Calculated properties

| compound | symmetry | method | V/N [Å^3/atom] | experiment |
|---|---|---|---|---|
| NaNb₃B₈ | Fmmm | r2SCAN | 9.3 | - |
| Cs2Cu2TiTe4 | C222 | r²SCAN+rVV10 | 31.9 | - |
| Ta₄AlP | P4/mcc | r2SCAN | 16.2 | - |
| Y₂C₂HCl | C2/m | r²SCAN+rVV10 | 16.3 | - |
| Y₃Pd₂Si₃ | Cmcm | r2SCAN | 19.6 | - |
| Ca3PdO4 | C2/m | r2SCAN | 13.3 | - |
| 1T-TiSe₂ | - | r2SCAN | 23.1 | volume = 21.80 Å³/atom (diffraction) |
| Al₃BS₆ | P1 | r2SCAN | 19.8 | - |
| PbHfO₃ | Amm2 | HSE06 | 14.4 | PbHfO3 (Pbam): volume = 14.12 Å³/atom (diffraction) |
| CaAuAsO4 | Cmcm | r2SCAN | 14.1 | - |
| ZrTi₂O | Cmmm | r2SCAN | 14.8 | - |
| Chevrel-phase YMo₆Se₈ | - | r2SCAN | 20.6 | - |
| YGa₃ | Pm3̄m | r²SCAN+rVV10 | 18.9 | - |
| YbTh | Pm3̄m | r²SCAN+rVV10 | 31.0 | - |
| Mg₄AlB | P6/mmm | PBE | 19.9 | - |
| LiBrO₃·H₂O | Cm | rev-vdW-DF2 | 11.2 | - |
| HgIBr | Pmmn | r²SCAN+D4 | 37.2 | - |
| KPb₂ | Imma | r2SCAN | 36.1 | KPb2 (P63/mmc): volume = 34.44 Å³/atom (diffraction) |
| Y₂OsSi₂ | C2/m | r2SCAN | 19.8 | - |
| Zr₂HI₃Br₃ | Amm2 | optB86b-vdW | 30.8 | - |
| V₂OBr₄ | C2/m | r²SCAN+rVV10 | 21.7 | - |
| Be(CN)2 | P42nm | optB86b-vdW | 15.3 | - |
| NiIn₂ | I4/mcm | r2SCAN | 18.5 | - |
| Na2GaAlSi2O8 | P-4 | r2SCAN | 13.4 | - |
| K₂Sn₂O₃ | R32 | r2SCAN | 21.3 | K2Sn2O3 (R-3m): volume = 21.28 Å³/atom (diffraction) |
| SrAuGeH | P3m1 | r2SCAN | 19.0 | - |
| InF | Pbcm | r2SCAN | 19.9 | - |
| BiP3O9 | P21/c | r2SCAN | 13.2 | volume = 13.07 Å³/atom (diffraction) |
| Zn(NO₃)₂ | R3 | r²SCAN+rVV10 | 11.0 | - |
| XeIBr | P2₁/c | r²SCAN+rVV10 | 46.7 | - |
| LaPtP | I41md | r2SCAN | 21.2 | - |
| LiNbN2 | P63/mmc | r2SCAN | 10.6 | - |